First-principles data

| Formula | Space group | System | Theory | Remark | Result | expt. |
|---|---|---|---|---|---|---|
| Mn3Ta | #156 | point defect V_Ta^{0} (next to 12 Mn and 4 Ta), calculated in a cell of 36 atoms | PBEsol+DMFT | not the ground state | largest long-lived d-shell local moment in the paramagnetic state 3.366 Bohr magnetons; instantaneous d-shell moment (maximum over sites) 3.580 Bohr magnetons | - |
| AlPt2MgCa | - | slab model of the (100) surface, roughly 10 Å in thickness, outermost Al sites occupied by In | r2SCAN meta-GGA | doubtful | near-Fermi-level density of states (DOS, window half-width ≈ 0.2 eV) 0.383 states/eV per atom | - |
| Sc5Cu4Al | P4/mmm | (101) surface, 12.6 Å film | BEEF-vdW | - | work function Φ 3.75 eV | - |
| scheelite-type WBaO4 | #88 | - | mBEEF | - | mean atomic volume 17.3 Å³/atom | - |
| CaLa2Pd2 | P4/mbm | neutral Ca interstitial, 30-atom cell, from the pure elements | r2SCAN+SOC | doubtful: it includes the strain energy of another functional's geometry | energy of formation 2.42 eV | - |
| AlHf2(100) slab | #140 | film 10.1 angstroms in thickness | HSE06 hybrid DFT | - | theoretical energy gap 0.00 eV | - |
| VBiO4(010) slab | #60 | film 11.9 angstroms in thickness | rMS-RPBEl | - | VBM depth below vacuum 7.38 eV | - |
| Ti8N3O | C2/m | P substituting for N (site 1 of 2), 1 in 9 | r2SCAN meta-GGA | - | substitution energy 3.07 eV | - |
| In2Pd(010) slab | #70 | film 12.3 angstroms in thickness | r2SCAN meta-GGA | - | nearest-neighbor distance averaged over all atoms 2.721 Å; distance between the top and bottom atomic planes of the slab 11.47 Å; minimum interatomic distance 2.616 Å | - |
| GaMnCu2Se4 | #121 | - | PBEsol+DMFT | - | largest long-lived d-shell local moment in the paramagnetic state 4.360 Bohr magnetons; instantaneous d-shell moment (maximum over sites) 4.421 Bohr magnetons | - |
| ZnAgRbS2 | #67 | - | HSE06 hybrid DFT | - | theoretical max. energy gap near EF 2.897 eV; theoretical energy gap between occupied and unoccupied states 2.897 eV | ZnAgRbS2 (alloy, I4/mmm): band gap = 2.05 eV (UV-vis diffuse reflectance) |
| SrAgIn | P31m | Pd substituting for Ag (next to 3 In and 6 Sr), 1 in 9 | DFT (PBEsol) | - | near-Fermi-level density of states (DOS, window half-width ≈ 0.4 eV) 0.575 states/eV per atom | - |
| CaMg3Cu3 | P63/m | (0001) surface, 6.3 Å film | r2SCAN meta-GGA | - | work function Φ 3.62 eV | - |
| ZnBeS2 | #33 | point defect V_Zn^{0}, pure-element reservoirs, 32-atom supercell | DFT (PBEsol) | - | energy of formation 4.32 eV | - |
| KRbSb2S4 | #5 | point defect Sn_Sb (site 2 of 2), site fraction 1/8 | HSE06 hybrid DFT | - | substitution energy 0.33 eV | - |
| Al8P5As3 | #6 | - | SCAN | doubtful: it includes the strain energy of another functional's geometry | formation energy -0.70 eV/atom | - |